Formula  Space group  System  Theory  Remark  Result  measured
antifluorite Rb2S  Fm-3m  -  GW (G₀W₀@PBE)  -  computed smallest direct gap 4.088 eV  -
diamond-cubic germanium  Fd3̄m  -  LDA  -  density of states within about 0.4 eV of the Fermi level 0.044 states/eV per atom  -
γ-silver monoiodide  -  -  PET-OMAD-S (machine-learned potential)  -  bulk modulus 32 GPa  bulk modulus 24.3 GPa (zincblende)
Rh₃Ag  Pm3̄m  -  rSCAN  doubtful: it includes the strain energy of another functional's geometry  energy of mixing from Rh and Ag in the Fm-3m structure 280.3 meV/atom  -
wurtzite aluminium nitride  P6₃mc  +1% biaxial strain in the (0001) plane  r2SCAN+rVV10  -  computed smallest direct gap 4.701 eV  unstrained AlN (adamantine, P63mc): band gap 6.2 eV (300 K)
δ-SnAu  -  +0.8% biaxial strain in the (11-20) plane  PET-MAD-S 1.6 (machine-learned potential)  -  volume 23.1 Å³ per atom  unstrained SnAu (P63/mmc): volume 22.35 Å³/atom (diffraction)
BN (boron nitride)  F4̄3m  +3% biaxial strain in the (001) plane  r²SCAN  -  computed smallest direct gap 8.899 eV  BN (hexagonal (h-BN), P63/mmc): smallest direct gap 6.45 eV (film, doped, 300 K, photocurrent excitation spectroscopy)
NaCl-type rubidium iodide  -  -  PBE+D3(BJ)  without LO-TO splitting  top optical phonon 78 cm⁻¹  RbI (Fm-3m): highest zone-centre phonon 76 cm⁻¹ (film, far-infrared transmission)
MoHfN₂  P6̄m2  on the lattice of HfNbN2  PET-OMAD-S (machine-learned potential)  without LO-TO splitting  top optical phonon 549 cm⁻¹  -
ordered SrTe₀.₅Se₀.₅  P4/mmm  -  PBEsol  -  bulk modulus 40 GPa  -
BP (boron monophosphide)  P6̄m2  -  PET-OMat-S (machine-learned potential)  -  volume 10.5 Å³ per atom  BP (F-43m): volume 11.68 Å³/atom (diffraction)
hexagonal close-packed titanium  -  -1.2% biaxial strain in the (0001) plane  spline MEAM (force field)  without LO-TO splitting  top optical phonon 217 cm⁻¹  -
Ni₃Si (trinickel silicide)  Pm3̄m  -  PET-MAD-S 1.6 (machine-learned potential)  -  volume 10.4 Å³ per atom  -
HgBaO₂  R3̄m  -0.5% biaxial strain in the (0001) plane  PBEsol  -  transverse speed of sound in a polycrystal 1.335 km/s; elastic Debye temperature 157.6 K  -
NbTiHfN₃  I4mm  -  PBEsol  -  elastic constant C33 551.1 GPa; elastic constant C44 116.0 GPa; Drude plasma energy (mean over directions) 7.421 eV; Drude plasma energy (in the basal plane) 8.807 eV; Drude plasma energy (along c) 3.176 eV; resistivity times mean free path, ρλ (mean over directions) 7.159 10⁻¹⁶ Ω m²  -
tetragonal titanium(II) hydride  -  +1.12% shear strain between [001] and [110]  r²SCAN  -  computed band gap 0.00 eV  unstrained TiH2 (phase not stated): band gap 0 eV (a metal, no gap)